Calculated properties

Q: What does r²SCAN give for the (114) tetragonal ZrNi$_2$Al$_5$ surface [I4/mmm, No. 139] (nonmagnetic calculation)?
A: The surface energy γ is 1.76 J/m^2.

Q: What does r²SCAN give for Ga2Si2O7 [P21/c]?
A: The net magnetization is 0.00 μB per atom.

Task: estimate the r²SCAN+rVV10 result for the (012) surface of Rb6Au2Se [Immm].
Answer: surface energy γ 0.22 J/m^2

Q: What does HSE06 with spin-orbit coupling give for Cu3TaTe2Se2 [Cmm2]?
A: The calculated E$_g$ is 1.73 eV.

Q: What does r²SCAN give for rhombohedral zirconium monoboride (ZrB) [R$\bar{3}$m, No. 166]?
A: The incompressibility is 157 GPa.

Task: estimate the G₀W₀@r²SCAN result for orthorhombic GaSI [Pca2$_1$, No. 29].
Answer: offset of the lowest direct bandgap above the fundamental bandgap in one-shot GW before excitonic corrections 0.00 eV

Q: What does r²SCAN give for hexagonal Mg$_3$(BO$_3$)F$_3$ [P6$_3$/m, No. 176]?
A: The net magnetization is 0.00 μB per atom.

Q: What does r²SCAN give for CrCoIr2 [Pmm2]?
A: The mean atomic volume is 13.0 Å³/atom.

Q: What does r²SCAN give for hexagonal Zr$_2$Mo$_3$Co [P6$_3$/mmc, No. 194]?
A: The mean atomic volume is 17.2 Å³/atom.

Q: What does r²SCAN give for the (111) D011 nickel trialuminide surface (nonmagnetic calculation)?
A: The work function φ is 4.07 eV.

Q: What does r²SCAN give for tetragonal Fe$_4$Al$_3$ [I4/mmm, No. 139]?
A: The r2SCAN saturation magnetization μ_0M_s is 0.00 T.

Q: What does r²SCANh give for orthorhombic MnGe$_2$Se$_4$ [Pnma, No. 62]?
A: The largest local moment is 4.50 Bohr magnetons and the net magnetization is 0.00 T.

Experiment gives PbO (P4/nmm) a volume of 19.64 Å³/atom (diffraction).
Task: estimate the r²SCAN result for PbO [P4/nmm].
Answer: mean atomic volume 21.2 Å³/atom

Task: estimate the r²SCAN result for Sr4FeIrO8 [Cmmm] (remark: the magnetic order is undecided).
Answer: largest local moment 3.80 Bohr magnetons

Task: estimate the a learned potential, Reuss's bound at 300 K, on a structure that the potential relaxed and DFT didn't result for orthorhombic GaAl$_2$N$_3$ [Cmc2$_1$, No. 36].
Answer: MLFF Reuss bound on the bulk modulus at T = 300 K 201.0 GPa

Q: What does r²SCAN give for tetragonal Ti$_3$Ir$_3$Al$_2$ [P4/mmm, No. 123]?
A: The largest local moment is 0.68 Bohr magnetons, the net magnetization is 0.00 T, the absolute DOS spin polarization at E$_F$ is 0.00 % and the energetic preference for ferromagnetism over the lowest-lying alternative ordering is -12 meV per magnetic atom.

Q: What does G₀W₀@HSE06 with spin-orbit coupling give for 1T-ZrSe2 [P-3m1]?
A: The signed inversion gap at the G0W0 level (negative when bands are inverted) is 2.05 eV and the energy margin of the topological classification (G0W0) is 2.05 eV.

Task: estimate the r²SCAN result for the (20$\bar{2}$1) trigonal SrZn$_2$As$_2$ surface [P$\bar{3}$m1, No. 164].
Answer: surface energy γ 0.59 J/m^2

Q: What does r²SCAN give for pseudobrookite-type cobalt dititanate?
A: The bulk modulus B is 190 GPa, the G is 67.8 GPa and the modulus of elasticity is 182 GPa.

Task: estimate the r²SCAN result for CaTi2SnO6 [Amm2].
Answer: ρ$_{calc}$ 4.54 g/cc, energy relative to competing phases 39 meV/atom and crystal binding energy relative to isolated atoms 6.14 eV per atom

Q: What does PBEsol+DMFT at 600 K with U = 4.2 eV, paramagnetic give for tetragonal Li$_6$OsN$_4$ [P4$_2$/nmc, No. 137] (u: 4.2, double counting: following, bands: pbesol, kelvin: 600)?
A: The DMFT spectral gap in the paramagnetic state is 0.0 eV, the DFT+DMFT mass enhancement factor is 1.19, the Sommerfeld coefficient γ per formula unit from DMFT is 6.7 mJ/(mol K²), the largest persistent on-site moment along one axis in the paramagnetic DMFT solution is 0.29 Bohr magnetons and the maximum root-mean-square z component of the instantaneous local moment in DMFT is 1.608 Bohr magnetons.

Task: estimate the r²SCAN+U result for columbite-type nickel metavanadate [Pbcn, No. 60].
Answer: ρ$_{calc}$ 4.81 g/cc and energy relative to competing phases 7 meV/atom

Q: What does DFT-LDA give for the (10$\bar{1}$3) hexagonal ScAuGe surface [P6$_3$mc, No. 186]?
A: The surface energy γ is 1.50 J/m^2.

Task: estimate the HSE result for antifluorite sodium selenide.
Answer: calculated lowest direct bandgap 3.05 eV